Simulation summary

* MoTe2 (P-6m2): LAK (remark: doubtful) hole effective mass (harmonic mean over directions) 1.774 mₑ
* Cs2Pb2IBr5 (#8): PBEsol (remark: doubtful) hole effective mass (harmonic mean over directions) 0.665 mₑ
* MgS (magnesium sulfide) (#8): r2SCAN+rVV10 hole effective mass (harmonic mean over directions) 0.772 mₑ
* orthorhombic cesium lead bromide: PBEsol hole effective mass (harmonic mean over directions) 1.439 mₑ [measured: hole mass 0.26 m_e (angle-resolved photoelectron spectroscopy)]
* SnPbGe6Se6Te2 (Pm): r2SCAN hole effective mass (harmonic mean over directions) 0.380 mₑ, SnGe3Se3Te–PbGe3Se3Te mixing energy (R3m endmembers as reference) -0.890 meV per atom
* Hf3TiS4Se4 (#8), 2D sheet, 1-layer-thick film: r2SCAN+D3(BJ) hole effective mass (harmonic mean over directions) 0.198 mₑ
* Li10CuAgO8 (C2/m): WC (remark: doubtful) hole effective mass (harmonic mean over directions) 3.919 mₑ
* Ag2In2GeO6 (#12): revTPSS hole effective mass (harmonic mean over directions) 1.652 mₑ
* CdAl4SbAsP2Se (Pm): EV93 hole effective mass (harmonic mean over directions) 0.346 mₑ
* Sr2Pb4I5Br7 (Pm): r2SCAN+rVV10 hole effective mass (harmonic mean over directions) 2.863 mₑ, G_VRH 6.79 GPa, Young's modulus (Voigt–Reuss–Hill average) 17.65 GPa, highest Γ-point phonon frequency of the simulation cell 165.6 1/cm, SrPb2Br6–SrPb2I6 mixing energy (R-3m endmembers as reference) 7.762 meV per atom, Hill-averaged Poisson ratio 0.299
* BeAg2SnS4 (#121): PBEsol (remark: doubtful: the gap is so narrow that the bands may be inverted) hole effective mass (harmonic mean over directions) 0.186 mₑ
* K3Cl2I (#164): PBEsol hole effective mass (harmonic mean over directions) 1.208 mₑ, G_VRH 8.55 GPa, Young's modulus (Voigt–Reuss–Hill average) 21.75 GPa, c11 26.60 GPa, c12 9.00 GPa
* B5P2AsSb2 (P1): rSCAN hole effective mass (harmonic mean over directions) 0.306 mₑ
* ordered InTe0.5Se0.5 (#8): r2SCAN+D4 hole effective mass (harmonic mean over directions) 0.259 mₑ
* Mo3S3SeTe2 (Cm), sheet, 2 layers: rVV10 hole effective mass (harmonic mean over directions) 1.996 mₑ
* Sr3CaAu2P2 (Cm): PBEsol (remark: doubtful: it relaxed to a cell whose proportions differ from the given one's by over 8%) hole effective mass (harmonic mean over directions) 1.502 mₑ, G_VRH 16.30 GPa, Young's modulus (Voigt–Reuss–Hill average) 42.39 GPa, highest Γ-point phonon frequency of the simulation cell 263.6 1/cm, Sr2AuP–Ca2AuP mixing energy (R3m endmembers as reference) 6.312 meV per atom, Hill-averaged Poisson ratio 0.301
* Zn8Se4Te3S (R3m): AM05 hole effective mass (harmonic mean over directions) 0.227 mₑ
* Ag2SiTe3 (#9): r2SCAN hole effective mass (harmonic mean over directions) 0.209 mₑ
* Mg5ZnGe3O12 (#1): PBEsol (remark: doubtful) hole effective mass (harmonic mean over directions) 5.741 mₑ
* Ag2TeI6 (#162): MGGAC (remark: doubtful) hole effective mass (harmonic mean over directions) 1.158 mₑ
* LaH2I (#166), 2D sheet, 2-layer stack: optB88-vdW hole effective mass (harmonic mean over directions) 0.401 mₑ
* LaBi3In4O12 (Pm): PBEsol (remark: doubtful) hole effective mass (harmonic mean over directions) 3.039 mₑ
* AgAuB2O4 (#5): r2SCAN+D3(BJ) hole effective mass (harmonic mean over directions) 1.821 mₑ
* SiSe2 (silicon diselenide) (#115), 2D sheet, 3-layer stack: SCAN+rVV10 hole effective mass (harmonic mean over directions) 0.523 mₑ